## Ni6Fe3SrAs5 (space group P63/mmc, No. 194)
PBE results
magnetic moment: 0.07 Bohr magnetons per atom

## SnSi3 (space group R3m), +1.5% uniaxial strain along [11-20]
GFN1-xTB (tight binding) results
lowest ω_opt(Γ) (< 0 if imaginary): 56.70 1/cm

## FeGa3 (space group P42/mnm)
PET-MAD-S 1.6+D3(BJ) (machine-learned potential) results
mean atomic volume: 15.3 Å³ per atom
measured: volume 16.12 Å³/atom (diffraction)

## indium (space group R-3m, No. 166)
PBE results
mean atomic volume: 27.5 Å³ per atom
measured: In (I4/mmm): volume 26.14 Å³/atom (diffraction)

## Ge2SiN4 (space group Cc, No. 9)
LDA results
electron band mass: 0.32 m₀

## ZnMgGeO4 (space group I212121, No. 24)
rigid-ion Morse (force field) results
bulk modulus: 115 GPa

## HgMoTa2 (space group Fm-3m, No. 225), at 12 GPa
PET-OMat-S (machine-learned potential) results
remark: without LO-TO splitting
ω_max(Γ): 198 1/cm

## Ti2MnSr2O7 (space group P-421m, No. 113)
PBE+U results
magnetic moment: 0.00 Bohr magnetons per atom

## Mo2TiHfN4 (space group Pmm2, No. 25)
SevenNet-0 (machine-learned potential) results
mean atomic volume: 10.5 Å³ per atom

## osbornite (titanium mononitride), -1.5% biaxial strain in the (001) plane
AM05 results
calculated band gap Eg: 0.00 eV
measured: unstrained TiN (rock-salt (B1), Fm-3m): band gap 0 eV (a metal, no gap)

## Sn2Ni3Ag2 (space group C2/m, No. 12), +0.75% uniaxial strain along [010]
PET-OMat-S (machine-learned potential) results
mean atomic volume: 17.5 Å³ per atom

## Ca3PbF8 (space group Cmmm)
HSE06@PBE results
calculated lowest direct bandgap: 6.450 eV